According to r2SCAN+SOC, TaZn (space group P4/nmm) has a density of electronic states g(E) within roughly 0.2 eV on either side of the Fermi level of 0.822 states/eV per atom.
At the AM05 level, PbTaO3 (space group Pm-3m) shows a density of electronic states g(E) within roughly 0.4 eV on either side of the Fermi level of 0.390 states/eV per atom.
At the HSE06+D3(BJ) level, C10H4Cl4N2O2 (space group C2/c) (at 3 GPa) shows a calculated energy band gap of 3.4 eV.
According to HSEsol, Au2CdGeS3Se (space group Cm) has a calculated lowest direct bandgap of 1.298 eV and a harmonic mean of the directional hole effective masses of 0.491 mₑ.
According to SevenNet-0 (machine-learned potential), Mo2HfSe6 (space group C2/m) (remark: doubtful: it includes the strain energy of another functional's geometry) has a ΔHf of -0.8 eV per atom.
According to HSE06 hybrid DFT, Ag2AlGaO4 (space group P2/m) has a calculated density of 6.775 g/cm³, a mean distance to the closest neighbouring atom of 1.976 Å, a lattice parameter along the a axis of 5.104 Å, a cell length b of 2.941 Å, a c lattice constant of 6.377 Å and an angle β between the conventional lattice vectors a and c of 105.5 deg.
According to PET-OMat-S (machine-learned potential), ordered In0.5Ga0.5Se (space group P4_2/m) has a ΔHf of -0.4 eV per atom.
According to WC, LaPdMnGe2 (space group I-4m2) (spin-parallel state) has a net magnetization of 0.7 Bohr magnetons per atom.
According to r2SCAN meta-GGA, CsLiZrF6 (space group P312) (+1.5% biaxial strain in the (0001) plane) has a volume per atom of 19 Å³ per atom.
At the PET-OMat-S (machine-learned potential) level, ScPtNiGa (space group P6_3mc) (remark: without LO-TO splitting) shows a highest optical phonon frequency at Γ of 230 cm⁻¹.
At the HSE06 hybrid DFT level, Sc3Hf3MnTeSe (space group P-6) (opposite spins on successive (10-10) layers) (remark: doubtful: it includes the strain energy of another functional's geometry) shows an energy relative to the FM-initialized state of 100.3 meV per Mn atom.
According to WC, HfSe2 (space group Pa-3) (remark: doubtful: it includes the strain energy of another functional's geometry) has a ΔE relative to Pnma of 115.9 meV per atom.
According to PET-OMAD-S+D3(BJ) (machine-learned potential), HgZn2S2Se (space group R3m) has a bulk modulus of 69 GPa.
At the SCAN level, TaSb2PO10 (space group Fmmm) (external pressure of 8 GPa) shows a calculated energy band gap of 2.7 eV.
According to HSE06 hybrid DFT, Ru3CoCu6Al2 (space group Cm) has a density of electronic states g(E) within roughly 0.4 eV on either side of the Fermi level of 0.334 states/eV per atom, a spin polarization near EF of -12.79 % and a largest local spin magnetic moment μ_spin of 2.230 μ_B.
According to DFT (PBEsol), CaRhN (space group P42/mmc) has a frequency of the lowest Γ-point optical mode (negative values denote imaginary frequencies) of 96.24 cm⁻¹, a refractive index n (λ = 193 nm) of 1.533 and an imaginary refractive index (193 nm) of 1.257.
At the DFT (PBEsol) level, Mg3CdHf4Ni6 (space group Pm) (remark: doubtful: the average over energy may be far from the value at the Fermi level itself, and can even change the other way) shows a density of electronic states g(E) within roughly 0.4 eV on either side of the Fermi level of 0.686 states/eV per atom.
According to Stillinger-Weber (force field), greenockite (CdS) (biaxial ε∥ = -1%, (10-10) plane) has a volume per atom of 24 Å³ per atom. When unstrained CdS (P63mc) is measured, the volume is 25.12 Å³/atom (diffraction).
At the DFT-LDA level, KYHfTiO6 (space group F-43m) (in the KLaHfTiO6 lattice) (remark: doubtful) shows a harmonic mean of the directional hole effective masses of 1.177 mₑ.
At the PET-MAD-S 1.6 (machine-learned potential) level, NiAl2 (space group C2/m) shows a volume per atom of 13 Å³ per atom.
According to MGGAC, MgSnF6 (space group P312) (remark: doubtful) has a harmonic mean of the directional hole effective masses of 5.772 mₑ.
At the HSE06 hybrid DFT level, Ta2Nb3Pt (space group Cmmm) shows a θD from the mean sound velocity of 286.4 K.
According to optPBE-vdW, Mo3ZrS7Te (space group Pm) has a ΔHf of -1.0 eV per atom.
According to HSE06 hybrid DFT, In3P2Sb (space group I4/mmm) has a calculated energy band gap of 0.0 eV.
At the HSE06 hybrid DFT level, ordered Si1.5Ge0.5C (space group Cmc2_1) shows a volume per atom of 13 Å³ per atom.
At the PBE0-1/3 level, Rb4Mg2SnSi (space group Amm2) shows a calculated lowest direct bandgap of 1.578 eV.
At the PET-OMat-S (machine-learned potential) level, CuNi2VS4 (space group P-42m) shows a ΔHf of -0.6 eV per atom.
At the HSE06 hybrid DFT level, AuBiTe (space group C2/c) (+2.4% (001) biaxial strain, out-of-plane dimension fixed) shows a mean distance to the closest neighbouring atom of 2.758 Å, a distance from gold to the closest atom in its first coordination shell of 2.736 Å and a maximum first-shell Au–neighbour separation r_max of 3.472 Å.
According to r2SCAN meta-GGA, rhombohedral double perovskite Ba2BiTaO6 (external pressure of 6 GPa) has a volume per atom of 15 Å³ per atom.
At the DD-r2SCANH level, C8H6Cl2N2 (space group Pca2_1) shows a calculated lowest direct bandgap of 5.535 eV. As measured, it has an optical gap of 3.8 eV (single crystal, along b, 294 K, polarized transmittance).
According to DFT (PBEsol), alpha-NiS (biaxial ε∥ = -0.75%, (0001) plane) (remark: doubtful) has an average electron speed at the Fermi level of 3.662 10⁵ m/s.
At the r2SCAN meta-GGA level, Ge2SiC2 (space group Ima2) shows a volume per atom of 13 Å³ per atom.